Calculations on the Zn–MgS–InP(110) heterostructure with 3 atomic planes of MgS with our DFT code (LDA) yield an electron injection barrier of 0.886 eV and a work per unit area to separate the interface into two free surfaces of 1.03 J/m^2.
Calculations on orthorhombic Ba1 O2 Zn1 (Cmcm) with r2SCAN yield a volume per atom of 15 Å³/atom. As measured, Ba1 O2 Zn1 (P3121) has a volume of 17.00 Å³/atom (diffraction).
Calculations on 3R-WS2 (R3m) with r²SCAN+D4 yield a magnetic moment per atom of 0.0 μ_B/atom.
Calculations on CuI, doped with 10^16.5 cm⁻³ Li, grown at 350 °C with anion share 0.81 with VASP (PBEsol with hybrid band edges) yield a log₁₀ of the hole density in cm⁻³ of 19.22, an acceptor binding energy of 0.150 eV, a common logarithm of the compensating charge per cubic centimetre of 18.06, a log10 concentration at the solubility limit (at./cm³) of 21.44 and a supersaturation of the dopant of -0.610 eV.
Calculations on the (010) surface of orthorhombic Be1 Pt1 Si1 (Pnma) with r2SCAN yield a work function of 4.8 eV.
With PBE, we obtain for NiSi2 on Si, type A, Pt first, 1/3 Sb in plane 0, doped to 2 × 10²⁰ cm⁻³ a work per unit area to separate the interface into two free surfaces of 2.15 J/m^2.
With r2SCAN, we obtain for K4Zr6SbTe11 (Pm) an E_f of -1.1 eV atom⁻¹.
With r²SCAN+rVV10, we obtain for the (10-14) surface of rhombohedral Ac1 O4 Pa1 (R-3m) a surface energy per unit area of 0.9 J/m^2.
With r2SCAN, we obtain for tetragonal Se1 Si1 Th1 (I4/mmm) a volume per atom of 24 Å³/atom.
Calculations on cubic Hf1 Rh1 (Pm-3m) with r²SCAN+rVV10 yield a volume per atom of 17 Å³/atom. In experiments on it, the volume is 16.80 Å³/atom (diffraction).
Calculations on LaRu2Al2B (P4/mmm) with r2SCAN yield a volume per atom of 17 Å³/atom. Experiment gives LaRu2Al2B (P4/mmm) a volume of 16.73 Å³/atom (295 K, diffraction).
Calculations on the (102) surface of FeB-type YCu (Pnma) with r2SCAN yield a surface energy per unit area of 1.2 J/m^2.